DFT results

- MgGeO₂ in #99: optB88-vdW (remark: doubtful) orientationally averaged effective hole mass (harmonic average) 2.105 m_e
- LiZnF₃ in #62: r²SCAN calculated density 4.227 g cm⁻³, ⟨dNN⟩ 1.940 Å, lattice constant a 5.230 Å, b 7.607 Å, cell length c 5.107 Å, mean bond length between the Li site and its 8 nearest neighbours 2.324 Å
- BAlN2 in P3m1: HSE06@PBE theoretical VBM–CBM gap 5.0 eV
- Na₂TiCl₆ in #225: LAK (remark: doubtful) orientationally averaged effective hole mass (harmonic average) 1.437 m_e
- GeSb₂Se₄, sheet, biaxially strained in plane by +3.6%: rev-vdW-DF2 theoretical VBM–CBM gap 0.0 eV
- rock-salt NiH: PBEsol average Fermi velocity 4.303 10⁵ m/s
- Al₃PAs₂ in #119, at the lattice parameters of Ga₃PAs₂: HSE06 theoretical direct band gap 2.558 eV
- ordered Cd₀.₅Zn₀.₅S in #187, input structure in space group P6̄m2: PBEsol formation energy per atom -0.5 eV/atom
- Y₃C₂Br in #164, (0001) in-plane biaxial strain of -0.75%: PBEsol strain energy per atom 1.853 meV per atom, average in-plane stress (tensile positive) -1.731 GPa
- PrMn3C2 in P6/mmm: PET-OMat-S (machine-learned potential) formation energy per atom 0.0 eV/atom
- In₂O₃ in #166: PBEsol theoretical VBM–CBM gap 0.7 eV [experiment: In2O3 (Ia-3): band gap 2.93 eV (single crystal, photoelectron spectroscopy)]
- AlN in P-6m2: HSE06@PBE theoretical VBM–CBM gap 1.3 eV [experiment: AlN (hexagonal): band gap 6.2 eV (300 K, direct)]
- chernovite-(Y) (YAsO₄), [100] axis strained uniaxially by +1.6%: r²SCAN theoretical VBM–CBM gap 4.7 eV
- ordered PdGe₀.₂₅Si₀.₇₅ in #6, (001) in-plane biaxial strain of +3.6%: PET-OMat-S (machine-learned potential) V/N 16 A^3/atom
- W3ReS6Se2 in P3m1: PBE+D3(BJ) calculated density 8.457 g cm⁻³, ⟨dNN⟩ 2.425 Å, lattice constant a 3.164 Å, cell length c 24.64 Å, mean bond length between the W site and its 6 nearest neighbours 2.428 Å
- B1 LiH: PET-OMAD-S (machine-learned potential) V/N 8 A^3/atom [experiment: volume 8.45 Å³/atom (diffraction)]
- Hf2GeSiO8 in I-4, at 3 GPa: PBEsol volume change -1.183 %
- MgCr₄S₈ in #160, [112̄0] axis strained uniaxially by +1.5%: LDA net spin moment 0.8 μ_B/atom
- Zr₃Mg in #223: SevenNet-0 (machine-learned potential) longitudinal wave speed cL in a polycrystal 4.213 km s⁻¹, polycrystalline transverse sound velocity 1.696 km s⁻¹, elastic Debye temperature θD 202.0 K
- GaAlCO in #186: PBEsol elastic Debye temperature θD 654.1 K
- WVSe₂Te₂, sheet, at the lattice parameters of WMoSe₂Te₂: RPBE theoretical VBM–CBM gap 0.0 eV
- Li₂VMo₂O₈ in #1: PBE+U largest single-site spin moment (m_max) 1.890 μB
- MnFePtNi in #65: PBEsol theoretical VBM–CBM gap 0.0 eV
- ordered Ta₀.₇₅Nb₀.₂₅Co₂ in #160, spin polarization neglected: LAK electronic DOS in a window of about ±0.4 eV centered on the Fermi energy 1.257 states/eV per atom